Simulation summary

* alpha-titanium [P6_3/mmc, #194], under biaxial strain of -0.8% in the (0001) plane: DFT (PBE) lowest optical-branch frequency at the BZ center (negative for an imaginary mode) 128.9 1/cm
* ZrNbC [R3m, #160]: DFT (PBEsol) stiffness matrix element C13 107.0 GPa, stiffness matrix element C33 274.6 GPa, stiffness matrix element C44 19.14 GPa, intraband plasma frequency ω_p (isotropic average) 4.510 eV, ω_p (basal plane) 4.321 eV, Drude plasma energy ħω_p along the c axis 4.866 eV
* CuZn2O3 [I4/mmm, #139]: SevenNet-l3i5 (machine-learned potential) lowest optical-branch frequency at the BZ center (negative for an imaginary mode) 108.8 1/cm
* Be5Pt [F-43m, #216]: DFT-LDA (remark: without LO-TO splitting) highest optical phonon frequency at Γ 892 1/cm
* CdZnSe2 [P-4m2], -2% uniaxial strain along [001]: DFT (PBEsol) (remark: doubtful) uniaxial stress (+ tensile, − compressive) -0.577 GPa
* RuRh [P4/mmm, #123]: r2SCAN meta-GGA average DOS within approximately ±0.4 eV of the Fermi level 1.067 states/eV per atom
* kotulskite (palladium monotelluride) [P6_3/mmc, #194]: PET-OMat-S (machine-learned potential) average volume per atom 22.0 Å³/atom; vs observed: volume 21.17 Å³/atom (diffraction)
* rock salt rubidium hydride [Fm-3m, #225]: DFT (PBE) K_0 11 GPa; vs observed: bulk modulus 10 GPa (powder, high-pressure X-ray diffraction)
* sodium azide [R-3m, #166]: HSE06@PBE calculated energy band gap 5.29 eV
* YGaN2 [P3m1, #156]: DFT-LDA ΔE_f -1.12 eV atom⁻¹
* zinc-blende CdSe [F-43m], +1.6% biaxial strain in the (001) plane: vdW-DF-cx average volume per atom 28.8 Å³/atom; vs observed: unstrained CdSe (P63mc): volume 28.05 Å³/atom (diffraction)
* zinc blende aluminium phosphide [F-43m, #216], +2.25% [001]/[110] shear strain: GW (G₀W₀@PBE) calculated energy band gap 2.20 eV; vs observed: unstrained AlP (F-43m): band gap 2.5 eV (0 K)
* copper, under biaxial strain of -0.75% in the (001) plane: DFT (PBE) ρλ figure of merit for basal-plane transport 6.745 10⁻¹⁶ Ω m², ρλ product along [001] 6.710 10⁻¹⁶ Ω m², strain energy 0.701 meV/atom, half-trace of the in-plane stress tensor (compression negative) -1.107 GPa
* strontium digallide [P6/mmm, #191]: r2SCAN meta-GGA ΔE_f -0.60 eV atom⁻¹
* Sn2GeSi [P-4m2, #115], +1% [001] uniaxial strain: B3LYP calculated direct gap E_g,dir 0.975 eV
* lead chlorobromide [P4/nmm, #129]: DFT (PBE) calculated energy band gap 2.52 eV
* zinc(II) oxide, under biaxial strain of -2.4% in the (0001) plane: DFT (PBEsol) average volume per atom 11.5 Å³/atom; vs observed: unstrained ZnO (P63mc): volume 11.80 Å³/atom (diffraction)
* MgZnO2 [R-3m, #166], under biaxial strain of -0.75% in the (11-20) plane: DFT (PBEsol) calculated direct gap E_g,dir 2.937 eV; vs observed: MgZnO2 (alloy, P63mc): band gap 4.5 eV (film)
* K4ZnAs2 [R-3m, #166], under biaxial strain of +2% in the (0001) plane: DFT (PBEsol) calculated direct gap E_g,dir 0.770 eV
* silicon diselenide [P3_221, #154]: DFT (PBEsol) K_0 28 GPa
* molybdenum, pressurized to 5 GPa: PET-OMAD-S (machine-learned potential) K_0 278 GPa; vs observed: Mo (Im-3m) at ambient pressure: bulk modulus 261.2 GPa
* InGaN2 [P3m1, #156], under biaxial strain of -1% in the (0001) plane: DFT (PBEsol) calculated direct gap E_g,dir 0.302 eV; vs observed: In0.5Ga0.5N (alloy, wurtzite, P63mc): band gap 1.75 eV (film, 295 K, optical absorption)
* c-boron nitride: DFT (PBEsol) K_0 386 GPa; vs observed: bulk modulus 395 GPa (zinc blende, single crystal, 295 K, x-ray diffraction in diamond anvil cell)
* nitratine (sodium nitrate), pressurized to 7.5 GPa: DFT (PBE) calculated direct gap E_g,dir 3.475 eV